Simulation summary

Task: estimate the PBEsol result for monoclinic InGaTe₃ (No. 12) (remark: doubtful).
Answer: near-Fermi-level density of states (DOS, window half-width ≈ 0.2 eV) 0.200 states/eV per atom

Q: What does PET-OMat-S (machine-learned potential) give for hexagonal Fe₂Mo (No. 194) (ε_biax = +1% in the (10-10) plane)?
A: The atomic volume is 12.3 A^3/atom.

Task: estimate the PBE result for rhombohedral Al₇PAs₆ (No. 160) (uniaxial [0001] strain of +2.4%, laterally clamped).
Answer: total energy per atom referenced to zero strain 5.562 meV/atom and σ (uniaxial, tension positive) 3.180 GPa

Q: What does HSE06@PBE give for trigonal GeSb₄Te₇ (remark: doubtful: the step to a band edge, which was taken from another method's bands, may not hold here)?
A: The theoretical energy band gap is 0.26 eV.
Measurements on GeSb4Te7 (amorphous) find an optical gap of 0.5 eV (film, optical transmission).

Q: What does PBE give for Cr₂CGe MAX phase (No. 194)?
A: The atomic volume is 11.2 A^3/atom.

Task: estimate the SCAN result for trigonal GaSc₂BN₄ (No. 156).
Answer: effective mass of electrons 0.31 m_e

Task: estimate the LDA result for monoclinic ordered Ge₁.₅Sn₁.₅N₄ (No. 6).
Answer: effective mass of electrons 0.18 m_e

Task: estimate the PBE result for wurtzite ZnTe (No. 186).
Answer: ΔEf -0.46 eV/atom
Experiment gives ZnTe (F-43m) a formation enthalpy of -119.2 kJ/mol, or -0.6177 eV/atom (experimental value from handbooks).

Q: What does PBE give for Fe2CoNiB4 (Pm) (-2% biaxial strain in the (001) plane)?
A: The distance from iron to the furthest atom in its first coordination sphere is 2.146 angstrom and the strain along the (001) plane normal is 2.595 %.

Q: What does PBE give for orthorhombic Sn₂PbSi₅ (No. 35)?
A: The atomic volume is 26.2 A^3/atom.

Task: estimate the PBEsol result for trigonal ordered Sn₀.₂₅Ge₀.₃₇₅Si₀.₃₇₅ (No. 156).
Answer: B0 67 GPa

Task: estimate the r2SCAN result for tetragonal TiW₄Ru₅ (No. 123).
Answer: near-Fermi-level density of states (DOS, window half-width ≈ 0.2 eV) 0.814 states/eV per atom

Task: estimate the HSE06@PBE result for cubic Ba₂ZrSnO₆ (No. 225).
Answer: theoretical min. direct gap 6.074 eV
Experiment gives BaZr0.5Sn0.5O3 (alloy, Pm-3m) a band gap of 4.2 eV (UV-vis diffuse reflectance at room temperature).

Q: What does MACE-MPA-0 (machine-learned potential) give for monoclinic ordered PtGe₀.₂₅Si₀.₇₅ (No. 6) (+1% uniaxial deformation along [010])?
A: The atomic volume is 15.6 A^3/atom.

Q: What does optB88-vdW give for trigonal InGa₃SeS₃ (No. 156) (-1% uniaxial deformation along [0001])?
A: The total energy per atom referenced to zero strain is 0.295 meV/atom and the σ (uniaxial, tension positive) is -0.395 GPa.

Q: What does rSCAN give for rhombohedral VAl₃O₆ (No. 146)?
A: The directional harmonic mean hole mass ⟨1/mh*⟩⁻¹ is 5.518 m_e and the largest local spin magnetic moment μ_spin is 1.839 μ_B.

Task: estimate the PET-OMat-S (machine-learned potential) result for orthorhombic Ga₃PAs₂ (No. 44).
Answer: atomic volume 22.8 A^3/atom

Task: estimate the PBEsol result for AlC2N (Pmm2).
Answer: ΔEf 0.34 eV/atom

Q: What does PBE0@PBE give for monoclinic PbSn₃O₄ (No. 8)?
A: The theoretical min. direct gap is 2.965 eV.

Q: What does PET-OMAD-S (machine-learned potential) give for monoclinic AgCu₂Sn (No. 6)?
A: The ΔEf is 0.01 eV/atom.

Task: estimate the PBEsol result for trigonal GeC₅ (No. 156) (ε_biax = -1.2% in the (0001) plane).
Answer: static dielectric constant ε0 8.3

Q: What does PBE+D3(BJ) give for Mo3SnS8 (Pmm2) (+1.2% biaxial strain in the (010) plane)?
A: The distance from molybdenum to the furthest atom in its first coordination sphere is 2.463 angstrom and the strain along the (010) plane normal is -0.594 %.

Q: What does r²SCAN+rVV10 give for cubic perovskite LaTiO₃?
A: The atomic volume is 12.1 A^3/atom.
In the lab, LaTiO3 (Pm-3m) shows a volume of 12.05 Å³/atom (diffraction).

Q: What does r²SCAN+rVV10 give for orthorhombic ordered Ge₀.₂₅Si₀.₇₅O₂ (No. 65) (ε_biax = +1.6% in the (001) plane)?
A: The theoretical min. direct gap is 4.758 eV.

Q: What does PBE give for trigonal CaZn₂As₂ (No. 164)?
A: The theoretical energy band gap is 0.39 eV.

Task: estimate the PBE result for hexagonal Pt₂Si (No. 194).
Answer: calculated density 15.21 g/cm3, nearest-neighbor distance averaged over all atoms 2.521 angstrom, lattice parameter along the a axis 4.090 angstrom and average distance from the Pt site to the atoms in its nearest-neighbour shell 2.832 angstrom
In experiments on Pt2Si (I4/mmm), the density is 16.268 g/cm³ (X-ray).

Q: What does PET-OMAD-S (machine-learned potential) give for tetragonal Cu₄BN₂Cl (No. 123)?
A: The ΔEf is 0.10 eV/atom.

Q: What does GLLB-SC give for monoclinic WTeMo₂O₁₂ (No. 8) (ε_biax = -0.5% in the (001) plane)?
A: The theoretical energy band gap is 2.34 eV.

Task: estimate the TPSS result for orthorhombic Pd₅NiGe₃ (No. 38).
Answer: atomic volume 14.5 A^3/atom

Task: estimate the PBE result for rhombohedral CuMnS₂ (No. 166) (using the CuMnSe₂ cell parameters).
Answer: net magnetization 1.00 μ_B/atom

Q: What does LDA give for Bi2MnFeO6 (R3)?
A: The near-Fermi-level density of states (DOS, window half-width ≈ 0.2 eV) is 0.398 states/eV per atom, the spin polarisation near the Fermi level is -98.39 % and the largest local spin magnetic moment μ_spin is 3.479 μ_B.

Task: estimate the TASK result for cubic K₃TeF (No. 221) (ε_biax = -2.4% in the (001) plane).
Answer: effective mass of electrons 0.45 m_e